First-principles data

formula; space group; system; measured; theory; cell volume per atom [A^3/atom]
body-centered cubic Al; -; -; Al (Fm-3m): volume = 16.41 Å³/atom (diffraction); PET-OMat-S (machine-learned potential); 17
rhombohedral scandium indium aluminum oxide (ScInAl2O6); No. 155; ordered, space group R32, 0% unlike pairs; -; PBEsol; 10
tetragonal TiOF2; No. 123; pressurized to 6 GPa; -; PBE; 14
TaMo3; P4/mmm; -; -; PBE; 16